DFT results

Task: estimate the PBE+D3(BJ) result for InSbTe3 [#160].
Answer: volume per atom 30.5 Å³ per atom

Task: estimate the DFT (PBE) result for SnGeSb2 [R3m].
Answer: volume per atom 33.6 Å³ per atom

Task: estimate the PET-OMat-S (machine-learned potential) result for a neutral Ga-on-Al antisite (site 1 of 2) in ordered Ga0.6Al0.4P [#8] (30-atom cell, from the pure elements).
Answer: formation energy E_f 0.42 eV

Q: What does DFT (PBE) give for a (110) slab of ordered W0.8Mo0.2 [#12] (12.7 Å film)?
A: The density of states N(E) averaged over approximately E_F ± 0.2 eV is 0.726 states/eV per atom.

Task: estimate the DFT (PBE) result for Sr incorporated on the Y sublattice in YScInN3 [#156] (1 in 4).
Answer: substitution energy E_sub 3.63 eV

Q: What does r2SCAN meta-GGA give for PdNi3Ge2Si2 [#6]?
A: The density of states N(E) averaged over approximately E_F ± 0.4 eV is 0.283 states/eV per atom.

Q: What does DFT (PBE) give for the (110) surface of rock-salt NbC [Fm-3m] (6.3 Å film) (remark: doubtful)?
A: The density of states N(E) averaged over approximately E_F ± 0.2 eV is 0.488 states/eV per atom.

Q: What does DFT (PBEsol) give for a substitutional Al impurity in fcc Pd (1 in 27)?
A: The substitution energy E_sub is -2.96 eV.

Q: What does PBEsol+D3 give for a (001) slab of rocksalt GaN (12.7 Å film)?
A: The EA is 4.75 eV.
When GaN (wurtzite, P63mc) is measured, the electron affinity is 4.1 eV (298 K).

Task: estimate the DFT (PBE) result for Nb substituting for Hf in a sheet of HfSeTe (25% Nb) (remark: doubtful).
Answer: vacuum work function 4.91 eV

Task: estimate the PET-OMat-S+D3(BJ) (machine-learned potential) result for the neutral Sn vacancy (site 1 of 2) in CuInSn2P4 [#82] (32-atom cell, from the pure elements).
Answer: formation energy E_f 3.58 eV

Task: estimate the DFT (PBE) result for Mo3CrN4 [P-6m2] (remark: doubtful).
Answer: volume per atom 9.6 Å³ per atom

Q: What does optB86b-vdW give for Pb incorporated on the Ga sublattice in ordered In0.5Ga0.5Se [#160] (under +2% of biaxial strain in the (0001) plane (on the ordered crystal's own axes), 25% Pb)?
A: The theoretical E_gap (HOMO-LUMO) is 0.000 eV.

Q: What does DFT (PBEsol) give for a (11-20) slab of rhombohedral Al4C3 (5.0 Å film)?
A: The EA is 4.46 eV.

Task: estimate the DFT (PBEsol) result for a (010) film of SrCl2 (about 13 Å thick, with F for the outermost Cl).
Answer: EA 1.45 eV

Task: estimate the MACE-MPA-0 (machine-learned potential) result for Mo incorporated on the vanadium sublattice in V2N3 [#164] (1 in 14).
Answer: substitution energy E_sub 1.44 eV

Task: estimate the r2SCAN meta-GGA result for Nb2Si3C5 [#44].
Answer: theoretical VBM–CBM gap 0.00 eV

Q: What does HSE06 hybrid DFT give for a (001) slab of SnS2 [#227] (10.3 Å film)?
A: The ionisation energy is 6.57 eV.
Experiment gives SnS2 (2H polytype, hexagonal layered, P-3m1) an ionisation energy of 6.44 eV (single crystal, (001) face, 300 K, XPS valence band and secondary electron cut-off).

Task: estimate the rVV10 result for a neutral Te-on-W antisite (site 2 of 4) in ordered WSe0.25Te1.75 [#6] (24-atom cell, from the pure elements).
Answer: formation energy E_f 2.60 eV

Task: estimate the DFT (PBEsol) result for a (001) slab of B1 ScN (6.7 Å film).
Answer: surface energy γ 1.36 J/m^2

Task: estimate the PET-OMat-S (machine-learned potential) result for Zr3CN2 [#164].
Answer: volume per atom 12.5 Å³ per atom

Task: estimate the DFT (PBE) result for CoIr3C [#123].
Answer: calculated density 16.92 g/cm³, ⟨d_NN⟩ 2.151 Å, lattice parameter a 4.026 Å, unit cell dimension c 3.921 Å, mean bond length at the Co site for 2-fold coordination 1.960 Å and mean bond length at the Ir site for 2-fold coordination 2.279 Å

Task: estimate the DFT-LDA result for RbC8 [#191].
Answer: ΔE_f -0.04 eV per atom
As measured, RbC8 (Fddd) has a formation enthalpy of -48.5 kJ/mol (from graphite and excess metal).

Q: What does B3LYP give for a neutral Ge-on-Mg antisite in MgGeO3 [#12] (30-atom cell) (remark: doubtful)?
A: The theoretical maximum gap around the Fermi energy is 2.620 eV.
In the lab, undoped MgGeO3 (Pbca) shows an optical gap of 5.68 eV (polycrystal, 295 K, diffuse reflectance).